{"formula": "ordered W0.5Mo0.5CS", "sg": "No. 8", "xc": "DFT (LDA)", "volume per atom [A^3/atom]": 11.9}
{"formula": "Sn8CuAu", "sg": "No. 21", "xc": "PET-MAD-S 1.6 (machine-learned potential)", "volume per atom [A^3/atom]": 24.8}
{"formula": "ordered Hf0.5Ti0.5O2", "sg": "No. 14", "experiment": "HfTiO4 (orthorhombic alpha-PbO2 type, disordered, Pbcn): formation enthalpy = -2034 kJ/mol (powder, 298 K, oxide-melt solution calorimetry with tabulated oxide enthalpies)", "xc": "MACE-MPA-0 (machine-learned potential)", "E_form [eV/atom]": -3.42}
{"formula": "Au2Pt3Ag", "sg": "No. 5", "case": "(100)-oriented surface, film thickness 9.3 Å", "xc": "DFT-PBEsol", "workfunction [eV]": 5.56}